Simulation summary

We ran PET-OMAD-S (machine-learned potential) on ZrPtSi2 [Pmc21] and found that its volume is 16 Å³/atom.
When GaAs ((001) in-plane biaxial strain of +2%) is calculated with rev-vdW-DF2, the volume is 24 Å³/atom. Experimentally, unstrained GaAs (F-43m) has a volume of 22.59 Å³/atom (diffraction).
We ran PBE on PdSn4 [Ccce] (-1.5% biaxial strain in the (100) plane) and found that its lattice constant a is 6.619 Å, its lattice constant b is 11.49 Å, its lattice constant c is 6.432 Å, its density is 7.891 g/cm³, its mean distance to the nearest neighbour is 2.809 Å and its shortest distance from Pd to its first shell of neighbours is 2.809 Å. As measured, PdSn4 (Ccce) has a = 6.441 Å (298 K, Bond X-ray diffractometry, on the paper's own axes).
We ran PBE on Ti2Mn2GaC3 [P63/mmc] and found that its theoretical gap between filled and empty bands at the mesh's k-points, which can be wider than the band gap (0 if under 0.1 eV) is 0.00 eV.